Simulation summary

crystal	space group	measured	method	atomic volume [A^3/atom]
K2Ge2Te3	P213	-	r2SCAN+rVV10	34.2
CaCu2O3	C2/c, No. 15	-	r2SCAN meta-GGA	11.5
AlGe	Pbca	-	r2SCAN meta-GGA	20.2
Sc2WO5	C2/m	-	r2SCAN meta-GGA	11.3
PNTe	P-1, No. 2	-	r2SCAN+rVV10	20.6
MnZrSe3	P4/nmm, No. 129	-	r2SCAN+rVV10	23.3
Ag3Sb	Pm-3m, No. 221	Ag3Sb (Pmm2): volume 18.93 Å³/atom (diffraction)	r2SCAN+rVV10	18.9
AlTiNS2	P-6m2, No. 187	-	r2SCAN+rVV10	15.5
BaHfWO6	Pna21	-	r2SCAN meta-GGA	14.2
Zn7Fe2O10	R3m	-	r2SCAN+U	11.5
Li6Mn2ON2S	Pc, No. 7	-	PBE0	11.6
Sc2WN4	P21/m	-	r2SCAN meta-GGA	14.3
YMo5	C2/m, No. 12	-	r2SCAN meta-GGA	18.3
C5HB2N2	R-3m	-	r2SCAN+rVV10	7.1
niobium monosulfide	P-6m2, No. 187	volume 15.55 Å³/atom (diffraction)	r2SCAN meta-GGA	15.6
SrNiHf2O6	Pmma	-	r2SCAN+U	12.9